According to PBE+D3, strontium copper oxychloride (space group No. 139) has a lattice parameter along the a axis of 3.958 Å and a lattice parameter c of 15.610 Å. When it is measured, a = 3.975, c = 15.618 Å (diffraction).
According to AM05, cesium metavanadate (space group No. 57) (remark: it relaxed far from the starting structure) has a lattice parameter along the a axis of 5.969 Å, a unit cell dimension b of 13.361 Å and a lattice parameter c of 5.698 Å. In the lab, it shows a = 5.393, b = 12.249, c = 5.786 Å (diffraction, on the paper's own axes).